Computed values

compound & space group & case & experiment & method & remark & largest single-site spin moment (m_max) [μ_B] \\
\hline
Gd10RhCd3 & P63/mmc & - & - & PBE+U & - & 7.110 \\
lead iron tantalate (Pb2FeTaO6) & Fm-3m & +2% [111] uniaxial strain & unstrained Pb2FeTaO6 (alloy, R3m): ordered moment = 3.08 μB (for Fe, 10 K, neutron powder diffraction) & r2SCAN0 & not the ground state & 4.316 \\
MnBiTe3 & C2/m & sheared by +1.5% between the [001] and [010] axes & - & DFT-LDA & - & 3.415 \\
CrScF5 & Immm & - & - & RPBE & - & 3.737 \\